Simulation summary

DFT-PBEsol run on BaSrP4O12 (P2/m) finished: V/N = 11 Å³/atom
DFT-PBE run on ZrSiH3 (Cmcm) finished: mass density = 4.157 g/cm³, average nearest-neighbor distance = 1.866 Å, a = 3.548 Å, b lattice parameter = 10.14 Å, unit-cell parameter c = 5.430 Å, ⟨dNN⟩ (Si site, 2-fold coordination) = 1.785 Å
PET-OMat-S (machine-learned potential) run on spinel CdCr2Se4 (Fd-3m) finished: K0 = 66 GPa [observed: bulk modulus 81 GPa (powder, 300 K, synchrotron XRD in helium)]
DFT-PBE run on Zn2Pb (Fd-3m) finished: DOS near EF (about ±0.2 eV) = 0.469 states/eV per atom
DFT-PBE run on BaFe2SnO6 (P4/mmm) finished: net magnetization = 0.7 μB per atom
DFT-PBE run on ordered Ga0.5Al0.5Sb (Cm) finished: V/N = 30 Å³/atom
PET-MAD-S 1.6+D3(BJ) (machine-learned potential) run on Al3PAsSb (Cm) (remark: without LO-TO splitting) finished: ω_max(Γ) = 414 cm⁻¹
DFT-PBEsol run on Nb4IrCu3 (P4/mmm) finished: theoretical band gap = 0.0 eV
revPBE run on Pb3C2Ge (I-4m2) finished: V/N = 24 Å³/atom
Stillinger-Weber (force field) run on wurtzite CdTe (P63mc), +1% uniaxial strain along [1-100] finished: E_strain = 0.432 meV/atom, σ (uniaxial, tension positive) = 0.397 GPa
LAK run on TiTaCN (P4/mmm) finished: E_f = -1.1 eV/atom
SevenNet-0 (machine-learned potential) run on ordered Mg0.4Zn0.6O (R3m) (remark: without LO-TO splitting) finished: ω_max(Γ) = 613 cm⁻¹
DFT-PBEsol run on BaSrTi2O6 (Amm2) (remark: doubtful) finished: mh* (harmonic average over directions) = 1.148 mₑ
PBE0 run on ordered In0.5Ga0.5P (P3m1) finished: theoretical direct band gap = 2.241 eV [observed: In0.5Ga0.5P (alloy, F-43m): band gap 1.92 eV (298 K, totally disordered alloy, near 1:1 Ga:In)]
DFT-PBEsol run on Sc3FeC4 (Immm) finished: net magnetization = 0.1 μB per atom
DFT-PBEsol run on MoV3O8 (C2/m), -0.75% biaxial strain in the (001) plane finished: net magnetization = 0.3 μB per atom
PET-MAD-S 1.6 (machine-learned potential) run on HfMoCN (P3m1) (remark: without LO-TO splitting) finished: ω_max(Γ) = 690 cm⁻¹
DFT-r2SCAN run on PtPbSeTe (P4/mmm) finished: DOS near EF (about ±0.2 eV) = 0.416 states/eV per atom
DFT-HSE06 run on CaCdZnO3 (P3m1) finished: theoretical direct band gap = 2.009 eV
DFT-PBE run on Ta2VC3 (I4/mmm) finished: V/N = 11 Å³/atom
rev-vdW-DF2 run on Ga2B2N3P (Pmm2) finished: average electron effective mass = 0.58 mₑ
PET-OMat-S (machine-learned potential) run on ordered Ta0.6Nb0.4C (R-3m) finished: GH = 168.6 GPa, Hill Young's modulus EH = 426.9 GPa, C11 = 517.8 GPa, C12 = 178.3 GPa, C13 = 215.3 GPa, C33 = 480.7 GPa
DFT-PBEsol run on In3GaAl2N6 (P3m1), -2.4% biaxial strain in the (11-20) plane finished: out-of-plane strain ε⊥ for the (11-20) orientation = 2.180 %
DFT-PBE run on Y3ScRh4 (Im-3m) (remark: without LO-TO splitting) finished: ω_max(Γ) = 199 cm⁻¹